- Bi2CuFeO6 (R3): r2SCAN+U volume 12.1 Å3/atom
- TlBr₂ (Pnna, orthorhombic): HSE06 volume 39.6 Å3/atom; vs measured: volume = 36.14 Å³/atom (diffraction)